{"compound": "δ-AsNaSe2", "method": "HSE06+D3", "calculated band gap [eV]": 1.62, "experiment": "AsNaSe2 (Pc): band gap 1.75 eV (powder, optical absorption edge)"}